First-principles data

compound; space group; case; experiment; method; remark; result
trigonal AlAu6La2; P-3m1; -; -; DFT-PBEsol; -; "mean density of states in a window of roughly ±0.2 eV centred on E_F 0.445 states/eV per atom; Hill-averaged shear modulus G_H 24.70 GPa; Young's modulus E in the Hill approximation 68.81 GPa; elastic stiffness constant C11 132.1 GPa; elastic stiffness constant C12 80.82 GPa; elastic stiffness constant C13 100.2 GPa"
monoclinic GaBaLiP2; C2/m; (110) face, 7.6 Å film; -; vdW-DF-C09; -; ionisation energy 3.8 eV
orthorhombic AuZr2B2; Cmmm; (110) face, 6.1 Å film; -; PET-MAD-S 1.6 (machine-learned potential); -; specific surface energy 2.6 J/m²
BiScSb2Se6; -; free-standing 2D crystal; -; DFT-r2SCAN; -; "calculated largest spacing between adjacent energy levels near the Fermi level 1.133 eV; calculated HOMO-LUMO energy gap ΔE_HL 1.133 eV"
tetragonal ZrSc6Se8; I4/mmm; point defect Zr_i^0, 30-atom cell, from the pure elements; -; DFT (LDA); doubtful: it includes the strain energy of another functional's geometry; formation energy -0.1 eV
rhombohedral ordered InP0.375As0.625; R3m; point defect V_P^0 (site 1 of 3), 48-atom cell; -; DFT-PBEsol; doubtful; "net spin magnetic moment per cell 0.332 Bohr magnetons; highest spin magnetic moment among all atomic sites 0.026 Bohr magnetons"
tetragonal Zr4N3; I4/mmm; point defect N_i^0, 35-atom cell; -; DFT-r2SCAN; -; maximum atomic displacement in the host lattice 0.057 Å
rhombohedral Cu3VZr2; R-3m; -; -; DFT-r2SCAN; -; "mean density of states in a window of roughly ±0.4 eV centred on E_F 0.972 states/eV per atom; spin polarisation near the Fermi level -7.02 %; Hill-averaged shear modulus G_H 44.26 GPa; Young's modulus E in the Hill approximation 117.7 GPa; elastic stiffness constant C11 167.2 GPa; elastic stiffness constant C12 104.5 GPa"
orthorhombic Y2Te3; Fddd; (100) face, 8.6 Å film; -; HISS; -; calculated minimum direct band gap 1.791 eV
tetragonal ordered IrGa0.75Al0.25; P4/mmm; -; -; r2SCAN+SOC; -; mean density of states in a window of roughly ±0.4 eV centred on E_F 0.298 states/eV per atom
SnZrS3; Pnma; -; -; DFT-PBEsol; -; formation energy per atom -1.2 eV per atom
orthorhombic BiGaSr; Pnma; -; -; r2SCAN+SOC; -; calculated electronic band gap 0.0 eV
tetragonal Ir4Ru; I4/m; (100) face, 15.1 Å film; -; r2SCAN+rVV10; -; vacuum work function 5.2 eV
orthorhombic ordered Cd0.2Zn0.8S; Imm2; (100) face, 7.7 Å film; Cd0.2Zn0.8S (alloy, F-43m): band gap 3.25 eV (film, 190 nm, optical absorption); DFT-r2SCAN; -; calculated minimum direct band gap 2.742 eV
trigonal Mo3V2Nb4; P-3m1; -; -; SevenNet-0 (machine-learned potential); -; mean atomic volume 16 Å^3/atom
orthorhombic PbO; Pnma; free-standing 2D crystal, 1 layer; -; vdW-DF; doubtful; m_e* 0.30 m₀